Calculated properties

tetragonal Fe2Pt9Zn [P4/mmm, no. 123], neutral point defect V_Pt (site 1 of 4), supercell size: 48 atoms, reference: pure elements by r²SCAN+rVV10 (remark: doubtful: it includes the strain energy of another functional's geometry) => formation energy 1.64 eV
HgZn2Se2Te [P3m1], (11-20) surface, 8.4 Å film by r²SCAN+rVV10 => electron affinity 4.13 eV
monoclinic ordered As2S1.5Te1.5 [Cm, no. 8], nanosheet, 2-layer slab by LDA (remark: doubtful: the gap is so narrow that the bands may be crossed or inverted) => theoretical smallest direct gap 0.326 eV
triclinic BiTaO4 [P-1, no. 2], point defect Na_Ta (site 1 of 2), 1 out of 4 by TASK => theoretical widest gap near the Fermi level 1.917 eV, theoretical gap between filled and empty levels 1.917 eV; vs observed: undoped BiTaO4 (P-1): band gap 3.06 eV (powder, UV-vis diffuse reflectance)
orthorhombic Si2As2O [Cmc21, no. 36] by HSE06 => theoretical band gap 1.94 eV
tetragonal Sc2RuNi [P4/mmm, no. 123], (110) surface plane, 6.7 Å thick film by HSE06 => work function 3.97 eV
NaLi2BiBr6 [R3], neutral Bi interstitial, 40-atom cell, from the pure elements by PBEsol => formation energy 2.30 eV
hexagonal MgPrGa [P-62m, no. 189] by HSE12 => theoretical band gap 0.00 eV
GdB2, (11-20) film, about 8 Å thick by HISS => density of states within about 0.2 eV of the Fermi level 0.256 states/eV per atom, spin polarisation near the Fermi level -9.18 %, largest spin moment on one atom 7.126 μB
ordered MoS0.5Te1.5, point defect Bi_Te (site 2 of 3) in a sheet, 1 out of 18 by HSE06 (remark: doubtful) => work function 5.31 eV
WSe6ICl6 [P-1] by LDA => density of states within about 0.4 eV of the Fermi level 0.556 states/eV per atom
monoclinic ZrTa2WC4 [C2/m, no. 12] by r2SCAN => bulk modulus 316 GPa